1. Pt₃V(0001) surface in P6₃/mmc, slab thickness = 8.9 Å: AM05 calculated energy gap 0.00 eV
2. AlB2-type MgB₂: SevenNet-l3i5 (machine-learned potential) mean atomic volume 9.6 A^3/atom [measured: volume 9.68 Å³/atom (diffraction)]
3. SnAg₂Te₃(100) surface in Cmc2₁, slab thickness = 20.2 Å: PBEsol calculated direct gap E_g,dir 0.263 eV
4. Zr₃HfN₂(010) surface in Amm2, slab thickness = 7.6 Å: HSEsol electronic DOS in a window of about ±0.2 eV centered on the Fermi energy 0.425 states/eV per atom
5. Ti2V2GaS8 in Imm2, Sn substituting for Ti, 1 in 4: r2SCAN electronic DOS in a window of about ±0.4 eV centered on the Fermi energy 0.250 states/eV per atom, spin polarization near the Fermi level 38.45 %, total magnetization of the cell 9.185 μ_B, largest local magnetic moment (spin contribution) 1.821 μ_B
6. PdCoTiZr in P4mm: EAM (force field) (remark: doubtful: it relaxed to a cell whose proportions differ from the given one's by over 8%; without LO-TO splitting) top zone-centre optical mode 243 cm-1
7. Pd₂SrSi₂, (100) film, thickness ≈ 8 Å, Zn substituted for the outermost Pd: r2SCAN electronic DOS in a window of about ±0.2 eV centered on the Fermi energy 0.348 states/eV per atom
8. TlFe₂S₂ in I4/mmm, neutral sulfur-on-thallium antisite defect (STl), relative to the pure elements, supercell of 25 atoms: HSE06 (remark: doubtful: it includes the strain energy of another functional's geometry) formation enthalpy 0.48 eV
9. Mo₂W₃S₇Se₃ in Cm, sheet, layer count 1: HSE06+D3(BJ) (remark: doubtful: it includes the strain energy of another functional's geometry) enthalpy of formation -0.77 eV atom⁻¹
10. Pd₂SrSb(100) surface in Pnma, slab thickness = 7.8 Å: HSE06 calculated energy gap 0.00 eV
11. ZrCaTeO₆ in P312, hydrogen-for-oxygen substitution (HO), site fraction 1/18: SevenNet-l3i5 (machine-learned potential) substitution energy 3.43 eV
12. PtCoFe in Imm2: EAM (force field) (remark: without LO-TO splitting) top zone-centre optical mode 255 cm-1
13. Sb2SnTe4Se in P1: HSE06+D3 alloy formation enthalpy from the P1 parent compounds Sb₂SnSe₅ and Sb₂SnTe₅ -5.420 meV atom⁻¹
14. Pt₂ZrSe₄Te₂ in Cm: rVV10 mean atomic volume 25.2 A^3/atom
15. LaScNi4 in F-43m, neutral La vacancy, 24-atom cell, from the pure elements: PET-OMat-S (machine-learned potential) formation enthalpy 0.45 eV
16. Hf₃Se₄Te₂ in P3m1, neutral vacant selenium site (VSe) (site 1 of 4), cell size N_atoms = 36: TM electronic DOS in a window of about ±0.4 eV centered on the Fermi energy 0.310 states/eV per atom